DFT-r2SCAN gives CaPr2Ni2 [P4/mbm] (remark: 4f moments left out) a net magnetic moment μ of 0.00 μ_B/atom.

DFT-r2SCAN gives NaLuO2 [P63mc] an enthalpy of formation of -3.01 eV per atom.

r2SCAN+rVV10 gives Ba2PCl [R-3m] a D_calc of 4.07 g/cm^3, an energy above the lowest-energy combination of other phases of -36 meV per atom and a cohesive energy per atom of 4.32 eV per atom. Experimentally, it has a density of 4.01 g/cm³ (anti-α-NaFeO2 type).

Our DFT code (PBE) gives Ni3Ge alloyed with 5% Si occupying Ge sites an antiphase boundary energy on the slip plane of 510 mJ/m², an antiphase boundary energy γ_APB in the cross-slip plane of 543 mJ/m² and a lattice parameter change on solute addition of -0.386 %.

r2SCAN+rVV10 gives a (100) slab of orthorhombic perovskite barium zirconium sulfide a specific surface energy of 0.73 J/m2.

r2SCAN+rVV10 gives LiYTe2 [P3m1] a D_calc of 4.67 g/cm^3, an energy above the lowest-energy combination of other phases of 29 meV per atom and a cohesive energy per atom of 4.24 eV per atom.

DFT-r2SCAN gives silver tungsten sulfide [I-42m] a formation energy of the most stable exchange antisite pair of 2.74 eV.

rev-vdW-DF2 predicts that PbSnGe2S4 [Pm] has a net magnetic moment μ of 0.00 μ_B/atom.

r2SCAN+rVV10 predicts that Na3ScBr6 [P21/c] has a D_calc of 3.63 g/cm^3, an energy above the lowest-energy combination of other phases of 14 meV per atom and a cohesive energy per atom of 3.50 eV per atom.

r2SCAN+rVV10 gives a (110) slab of Zr2Ta3Si4 [P21/c] a specific surface energy of 2.61 J/m2.

Our DFT code (PBEsol) predicts that In2O3: In2O3 with 2 Ga, 1 O and 1 Si added, and 3 In removed, in charge state −1, structure 9814b6 has an energy relative to the starting structure of -0.35 eV.

DFT-HSE06 predicts that gamma-CsPbI3 [Pnma] has a calculated minimum direct energy gap of 2.32 eV.

VASP (PBE) gives homoepitaxial growth of Al on Al(100) at 250 K with a flux of 100 ML s⁻¹ an activation energy for step descent of 0.308 eV, a log₁₀ of the nucleation density in islands/cm² of 12.68, an uncoated seed fraction at a nominal thickness of 1 ML of 12.5 % and an atoms incorporated in the seed via site exchange of 0.0 %.

DFT-r2SCAN gives Y2WO6 [I-42m] an atomic volume of 13.0 Å^3/atom. Experimentally, Y2WO6 (P212121) has a volume of 13.01 Å³/atom (diffraction).

PBEsol against the same mixture predicts that Au3P2 [R-3m] (compare: mixture) has a PBEsol energy relative to the mixture of competing phases of -17 meV per atom.

DFT-PBEsol predicts that Ca3AsN [Im-3] has a calculated minimum direct energy gap of 0.75 eV.